Pb2ZnF6 [Cm]; HSE06; computed lowest direct bandgap 6.20 eV; crystallographic density Dx 7.26 g/cm³; energy above the convex hull of competing phases 24 meV per atom
PdICl [Pc]; HSE06; computed lowest direct bandgap 1.79 eV
Sr3Fe2O5 [Immm]; r2SCAN; computed lowest direct bandgap 1.12 eV
BaLu₂Te₄ [C2/m]; HSE06; computed lowest direct bandgap 1.68 eV
CaThI₆ [P3̄1c]; HSE06; computed lowest direct bandgap 3.97 eV
NaPaF₆ [P4₂/m]; r2SCAN; computed lowest direct bandgap 4.82 eV
Mg₃NF₃ [Pm3̄m]; HSE06; computed lowest direct bandgap 5.41 eV
BaS₂ [P6₃/mmc]; HSE06+D3; computed lowest direct bandgap 3.17 eV; crystallographic density Dx 3.41 g/cm³; energy above the convex hull of competing phases 205 meV per atom; vs experiment: BaS2 (YbS2 type, C2/c): density = 3.84 g/cm³ (single crystal, X-ray density, X-ray diffraction)
LiMnO₂ [Cm]; r2SCAN+U; computed lowest direct bandgap 2.09 eV
BaBOF₃ [Ama2]; HSE06; computed lowest direct bandgap 8.03 eV
LiY₂CuSe₄ [R3m]; HSE06; computed lowest direct bandgap 2.60 eV
SrThF6 [P-6m2]; PBE0; computed lowest direct bandgap 8.82 eV; crystallographic density Dx 6.48 g/cm³; energy above the convex hull of competing phases 81 meV per atom
CoVO(AsO4) [C2/c]; HSE06; computed lowest direct bandgap 2.78 eV; crystallographic density Dx 4.66 g/cm³
Ba₂Ta₄Se₅S₃ [Cm]; HSE06; computed lowest direct bandgap 1.05 eV
Na₂(BF₄)F [I4̄2m]; HSE06; computed lowest direct bandgap 7.12 eV
Ni₅V₂O₁₀ [C2/m]; HSE06; computed lowest direct bandgap 1.86 eV
Y₄Zr₃O₁₂ [P1̄]; HSE06; computed lowest direct bandgap 5.96 eV
Fe₂O₃ [C2]; r2SCAN+U; computed lowest direct bandgap 2.31 eV; vs experiment: Fe2O3 (corundum, R-3c): smallest direct gap = 2.58 eV (photoelectrochemical spectral response)
CsMgBr₃ [P6₃/mmc]; r2SCAN+rVV10; computed lowest direct bandgap 4.96 eV
cubic SrHfO₃ [Pm3̄m]; HSE06; computed lowest direct bandgap 5.65 eV; vs experiment: SrHfO3 (Pnma): band gap = 6.1 eV (film, spectroscopic ellipsometry)
CsSnBi [Imm2]; HSE06; computed lowest direct bandgap 1.01 eV
WCl₃ [R3̄c]; r2SCAN+U; computed lowest direct bandgap 3.16 eV
CuMgI3 [C222]; HSE06; computed lowest direct bandgap 3.51 eV
TlAl(SO₄)₂ [P3̄m1]; HSE06; computed lowest direct bandgap 6.50 eV; crystallographic density Dx 3.92 g/cm³; energy above the convex hull of competing phases 26 meV per atom